Within DFT (r2SCAN), BaPtIn2 (Cmcm) is found to have a volume per atom of 27.1 Å^3/atom.

Within r2SCAN+rVV10, Pt3Bi5Te (P2/m) is found to have a volume per atom of 26.3 Å^3/atom.

Within DFT (r2SCAN), CsRbCdH4 (Cmcm) is found to have a volume per atom of 23.7 Å^3/atom.

Within r2SCAN+U+rVV10, TlMnSnBr6 (P312) is found to have a volume per atom of 33.5 Å^3/atom.

BaRhPuS3 (Cmcm) was studied in DFT (r2SCAN), where its volume per atom equals 23.1 Å^3/atom.

Experimentally, BaAl2Ge2 (I4/mmm) has a volume of 23.56 Å³/atom (diffraction). BaAl2Ge2 (I4/mmm) was studied in DFT (r2SCAN), where its volume per atom equals 23.8 Å^3/atom.

Mn5Te8 (P-3m1) was studied in r2SCAN+rVV10, where its volume per atom equals 26.1 Å^3/atom.

SmRhSi3 (I4mm) was studied in DFT (r2SCAN), where its volume per atom equals 17.2 Å^3/atom.

Within r2SCAN+U, GdYCr2O8 (I-4m2) is found to have a volume per atom of 13.4 Å^3/atom.

Within DFT (r2SCAN), Mg4PtZn3 (P4/mmm) is found to have a volume per atom of 16.9 Å^3/atom.

Within DFT (r2SCAN), HfNb8 (C2/m) is found to have a volume per atom of 18.4 Å^3/atom.

Hf2Mn17 (P1) was studied in DFT (r2SCAN), where its volume per atom equals 14.7 Å^3/atom.

BiFeSe (P21/c) was studied in DFT (r2SCAN), where its volume per atom equals 22.0 Å^3/atom.

Mg2ZrZn4 (Immm) was studied in DFT (r2SCAN), where its volume per atom equals 17.4 Å^3/atom.

Sr2SiS4 (Pnma) was studied in r2SCAN+rVV10, where its volume per atom equals 27.6 Å^3/atom.

Sc3Ni7Ga2 (R-3m) was studied in DFT (r2SCAN), where its volume per atom equals 13.6 Å^3/atom.

MnFeN2 (R3m) was studied in DFT (r2SCAN), where its volume per atom equals 10.8 Å^3/atom.

LiZnPSe4 (I-4) was studied in r2SCAN+rVV10, where its volume per atom equals 24.3 Å^3/atom.

Within r2SCAN+rVV10, SrYbCd2Bi4 (I4mm) is found to have a volume per atom of 29.3 Å^3/atom.

In experiments on K2Cr2O7 (P-1), the volume is 16.50 Å³/atom (296 K, diffraction). lopezite (K2Cr2O7) was studied in DFT (r2SCAN), where its volume per atom equals 16.4 Å^3/atom.

Measurements on ZnIn2S4 (Fd-3m) find a volume of 21.21 Å³/atom (diffraction). cubic ZnIn2S4 (Fd-3m) was studied in DFT (r2SCAN), where its volume per atom equals 21.5 Å^3/atom.

Within r2SCAN+rVV10, Rb2TeI4Br2 (C2/m) is found to have a volume per atom of 39.7 Å^3/atom.

Ba2Cu6As3 (P-62m) was studied in DFT (r2SCAN), where its volume per atom equals 21.3 Å^3/atom.

Within DFT (r2SCAN), HfZrCu (Cmcm) is found to have a volume per atom of 18.9 Å^3/atom.

Experiment gives P (Cmce) a volume of 19.03 Å³/atom (293 K, diffraction). Within r2SCAN+rVV10, P (P2/m) is found to have a volume per atom of 20.2 Å^3/atom.

Sr2RhHfO6 (C2/m) was studied in DFT (r2SCAN), where its volume per atom equals 12.8 Å^3/atom.

Within r2SCAN+U, SrPuF5 (C2/c) is found to have a volume per atom of 14.7 Å^3/atom.

ZnSbAsO6 (P-31c) was studied in DFT (r2SCAN), where its volume per atom equals 10.8 Å^3/atom.

Within DFT (r2SCAN), CrMn2Fe6 (C2/m) is found to have a volume per atom of 12.3 Å^3/atom.

Within DFT (r2SCAN), Hf8C2O (C2/m) is found to have a volume per atom of 17.3 Å^3/atom.

Within r2SCAN+rVV10, In3IBrCl (P2_1/m) is found to have a volume per atom of 32.4 Å^3/atom.

Within DFT (r2SCAN), CaAu3In2 (P6/mmm) is found to have a volume per atom of 22.4 Å^3/atom.